First-principles data

| Crystal | Space group | Case | Theory | Remark | Result | lab value |
|---|---|---|---|---|---|---|
| chalcopyrite copper aluminum disulfide | - | geometry: r2SCAN | G₀W₀@HSE06 | - | calculated direct gap Eg^dir 3.71 eV | band gap = 3.5 eV (chalcopyrite, direct) |
| V₁₂IrAl₃ | Pmmm, #47 | 193Ir Mössbauer spectrum | r2SCAN meta-GGA | - | Ir quadrupole splitting -0.31 mm/s; zz component of the Ir electric-field-gradient tensor in its principal axis system -1.96 ×10²¹ V/m²; iridium electric field gradient (EFG) asymmetry parameter 0.25 | - |
| LaY₂Mg₃Ir₂Pt | Amm2, #38 | 193Ir Mössbauer spectrum | r2SCAN meta-GGA | - | Ir quadrupole splitting 3.00 mm/s; zz component of the Ir electric-field-gradient tensor in its principal axis system 17.2 ×10²¹ V/m²; iridium electric field gradient (EFG) asymmetry parameter 0.92 | - |
| Cd2PdPuO6 | C2/m | - | r2SCAN shifted to the HSE06 gap | - | 589 nm absorption coefficient due to k-conserving transitions 4.3 per μm | - |
| MnTiO3 | P-1 | - | r2SCAN+U | - | Néel temperature TN 26 K; max. magnon speed 4.2 km/s; velocity of the slowest spin waves 0.39 km/s | MnTiO3 (R-3): Néel temperature = 64 K (by magnetic susceptibility and heat capacity) |
| yttrium niobate | C2/m, #12 | O monovacancy, 4i position, fractional coordinates 0.13, 0, 0.97 | r2SCAN with HSE06 band edges | further charges may be stable; By its imaginary polar vibration the perfect crystal would distort at 0 K, and these numbers are for the undistorted form | E_CBM - E(+/2+) 0.65 eV; E_CBM - E(0/+) 0.65 eV | - |
| Y2Si2O7 | P21/m | V on Y's site, in the growth that favours it most | r2SCAN with HSE06 band edges | further charges may be stable | formation energy with the Fermi level at midgap 1.26 eV | - |
| bismuth monotelluride | P3̄m1, #164 | - | r2SCAN+SOC | The undoped crystal's own electrons and holes change the coefficient by 10 μV/K or more up to 10²⁰ per cm³ at 300 K, up to 10²⁰ at 600 K and up to 10²⁰ at 900 K, and the second set's often at heavier doping and lower temperature too. Those values, of which some even have their sign reversed, hang on the overlap, and on giving electrons and holes the same relaxation time. r2SCAN can close a real gap. HSE06 gives these bands no gap | undoped electrical conductivity over relaxation time at room temperature 6.6 ×10¹⁸ per Ω m s; undoped electrical conductivity over relaxation time at 600 K 10 ×10¹⁸ per Ω m s; undoped electrical conductivity over relaxation time at 900 K 14 ×10¹⁸ per Ω m s | - |
| half-Heusler MgNiBi | - | neutral Bi monovacancy, bismuth chemical potential at its upper limit | r2SCAN meta-GGA | - | unrelaxed defect formation energy 3.28 eV | - |
| ML Bi₂Se₃ supported on CoSi₂(111) | - | - | r2SCAN+rVV10 with HSE06 band edges | this method failed a lab check: a barrier's change between two contacts, against spectra | n-type Schottky barrier -0.49 eV | - |
| PdAuSn2 | P-3m1 | - | r2SCAN meta-GGA | - | Au quadrupolar coupling constant CQ (absolute value) 238 MHz; position of the highest-frequency peak in the gold NQR spectrum 119 MHz | - |
| Be₂GeSiAs₄ | I4̄, #82 | Be monovacancy, site at 0 0 0, multiplicity 2, Wyckoff letter a | HSE06 hybrid DFT | - | E(2-/-) - E_VBM 0.68 eV; E_CBM - E(2-/-) 0.57 eV | - |
| SiAs₄Se₈ | F4̄3m, #216 | As on the Si site | HSE06 hybrid DFT | - | E(-/+) - E_VBM 0.35 eV; E_CBM - E(-/+) 0.68 eV | - |
| La2Ir4AuAs3 | P-4m2 | 197Au Mössbauer spectrum | r2SCAN meta-GGA | - | Au quadrupole splitting -0.06 mm/s; zz component of the Au electric-field-gradient tensor in its principal axis system -0.59 ×10²¹ V/m²; gold electric field gradient (EFG) asymmetry parameter 0.00 | - |
| 2D heterostructure TiNBr/Bi₂Te₂S | - | - | r2SCAN+rVV10 | unreliable, as it has next to no gap | interface dipole potential step 0.109 eV | - |
| Li₃Pt₃O₈ | R3̄m, #166 | - | r2SCAN meta-GGA | - | minimum lithium–oxygen bond distance d_min 1.98 Å; minimum platinum–oxygen bond distance d_min 2.00 Å | - |